{"formula": "In2AlGaAs2Sb2", "sg": "Pm", "xc": "r²SCAN+D4", "average volume per atom [Å^3/atom]": 28}
{"formula": "ordered Al0.5Ga0.5P", "sg": "No. 115", "case": "4 + 4 superlattice", "xc": "OFR2", "average volume per atom [Å^3/atom]": 20}
{"formula": "Ga5AlP4As2", "sg": "Pmm2", "xc": "PET-OMat-S (machine-learned potential)", "average volume per atom [Å^3/atom]": 22}
{"formula": "SrTaN2", "sg": "No. 166", "xc": "GGA-PBEsol", "average volume per atom [Å^3/atom]": 13}
{"formula": "NaCl-type mercury oxide", "xc": "rev-vdW-DF2", "remark": "doubtful: two programs disagree under rev-vdW-DF2", "average volume per atom [Å^3/atom]": 15, "measured": "HgO (Imm2): volume = 16.13 Å³/atom (diffraction)"}
{"formula": "Ti4NbCo", "sg": "No. 123", "xc": "HSEsol", "average volume per atom [Å^3/atom]": 16}
{"formula": "TaNiCo", "sg": "No. 194", "xc": "r2SCAN meta-GGA", "average volume per atom [Å^3/atom]": 13}
{"formula": "Nb6ReAl", "sg": "No. 200", "xc": "GGA-PBEsol", "average volume per atom [Å^3/atom]": 17}
{"formula": "LiCuGa2Se4", "sg": "No. 121", "xc": "OFR2", "average volume per atom [Å^3/atom]": 22}
{"formula": "WTi3Si2Ge2", "sg": "No. 47", "xc": "GGA-PBEsol", "average volume per atom [Å^3/atom]": 15}
{"formula": "B2 PdAl", "xc": "r²SCAN+rVV10", "average volume per atom [Å^3/atom]": 14}
{"formula": "RbNiAsF6", "sg": "No. 143", "xc": "HSE06 hybrid DFT", "average volume per atom [Å^3/atom]": 18}
{"formula": "Cs2Cu2Cl2IBr", "sg": "Amm2", "case": "+4.5% uniaxial strain along [001]", "xc": "optPBE-vdW", "average volume per atom [Å^3/atom]": 33}
{"formula": "MgCd3S2Te2", "sg": "Pm", "xc": "r2SCAN meta-GGA", "average volume per atom [Å^3/atom]": 29}
{"formula": "TeO3", "sg": "R-3c", "case": "+1.2% biaxial strain in the (0001) plane", "xc": "r2SCAN meta-GGA", "average volume per atom [Å^3/atom]": 12, "measured": "unstrained TeO3 (R-3c): volume = 11.27 Å³/atom (diffraction)"}
{"formula": "NaMgTeI", "sg": "No. 156", "xc": "GGA-PBEsol", "average volume per atom [Å^3/atom]": 33}
{"formula": "BeLi2SiTe4", "sg": "No. 82", "xc": "r2SCAN meta-GGA", "average volume per atom [Å^3/atom]": 28}
{"formula": "Ru2GeAl", "sg": "No. 123", "xc": "r²SCAN+rVV10", "average volume per atom [Å^3/atom]": 13}
{"formula": "CeSnO4", "sg": "P4/mmm", "case": "-4.5% biaxial strain in the (001) plane", "xc": "GGA-PBEsol", "average volume per atom [Å^3/atom]": 11}
{"formula": "half-Heusler TaCoSn", "xc": "r2SCAN meta-GGA", "average volume per atom [Å^3/atom]": 17}
{"formula": "Pb3Cd2SeTe4", "sg": "No. 166", "xc": "r2SCAN meta-GGA", "average volume per atom [Å^3/atom]": 31}
{"formula": "Sc3Co2PdAg3Zn3", "sg": "Imm2", "xc": "PET-OMat-S (machine-learned potential)", "average volume per atom [Å^3/atom]": 16}
{"formula": "Li2Mg2SbP", "sg": "No. 99", "xc": "DFT-LDA", "average volume per atom [Å^3/atom]": 20}
{"formula": "Ag2BiSbSe4", "sg": "P2/m", "xc": "MACE-MPA-0 (machine-learned potential)", "average volume per atom [Å^3/atom]": 25}